{"compound": "SnGeSiSe6", "space_group": "P2", "system": "+0.8% biaxial strain in the (100) plane", "method": "GGA-PBEsol", "remark": "doubtful: the gap is so narrow that the bands may be inverted", "directionally averaged hole effective mass (harmonic mean) [m_e]": 0.980}
{"compound": "Ga2AlPAs2", "space_group": "P3m1", "system": "-0.75% biaxial strain in the (11-20) plane", "method": "r²SCAN", "static dielectric constant κ": 12}
{"compound": "B2NP", "space_group": "P3m1", "method": "r²SCAN", "volume [A^3/atom]": 9}
{"compound": "Y3In2AlN6", "space_group": "P4mm", "method": "BLYP", "me* [m_e]": 0.13}
{"compound": "GaN", "experimental value": "volume = 11.52 Å³/atom (diffraction)", "method": "CHGNet 0.3.0 (machine-learned potential)", "volume [A^3/atom]": 12}
{"compound": "WMo4", "space_group": "Fmmm", "system": "+2% biaxial strain in the (001) plane, other dimensions held", "method": "EAM (force field)", "total energy per atom referenced to zero strain [meV per atom]": 23.39, "mean in-plane stress (negative in compression) [GPa]": 11.35}
{"compound": "RbF", "system": "sheet", "method": "r²SCAN", "remark": "doubtful", "directionally averaged hole effective mass (harmonic mean) [m_e]": 1.910}
{"compound": "VSnSe4", "space_group": "P-3m1", "system": "no spin", "method": "PBE+D3(BJ)", "volume [A^3/atom]": 22}